Calculations on D0a Cu$_3$Ti with r2SCAN yield a bulk modulus of 159 GPa.
Calculations on Mg2Te3O8 (C2/c) with r2SCAN yield a bulk modulus of 50 GPa.
With r2SCAN, we obtain for MgB2C2 (Pnnm) a bulk modulus of 147 GPa.
With r2SCAN, we obtain for Sc$_3$Sb$_2$As (#71) a bulk modulus of 76 GPa.
Experiment gives Ta0.5W0.5B (alloy, Cmcm) a bulk modulus of 337 GPa (radial X-ray diffraction in a diamond-anvil cell). Calculations on WTaB$_2$ (#38) with r2SCAN yield a bulk modulus of 330 GPa.
Calculations on Ga$_2$Mg$_3$S$_6$ (#166) with r2SCAN yield a bulk modulus of 36 GPa.
Calculations on Mn$_3$KO$_6$ (#15) with r2SCAN+U yield a bulk modulus of 60 GPa.
Calculations on SiTe (#62) with r2SCAN+rVV10 yield a bulk modulus of 23 GPa.
Calculations on MnP-type IrSi with r2SCAN yield a bulk modulus of 228 GPa.
Calculations on Ca3Sb2O (Cmcm) with r2SCAN+rVV10 yield a bulk modulus of 49 GPa.
With r2SCAN+U, we obtain for TiCrN$_2$ (#166) a bulk modulus of 271 GPa.
With r2SCAN+rVV10, we obtain for Zr$_2$HfO (#52) a bulk modulus of 149 GPa.
With PBEsol, we obtain for InVNbC (#186) a bulk modulus of 171 GPa.
Calculations on Mo$_2$MgLa$_4$O$_{12}$ (#2) with r2SCAN+U yield a bulk modulus of 107 GPa.
With r2SCAN, we obtain for InZn (#194) a bulk modulus of 55 GPa.
Calculations on Y$_3$AsTe$_3$ (#11) with r2SCAN+rVV10 yield a bulk modulus of 45 GPa.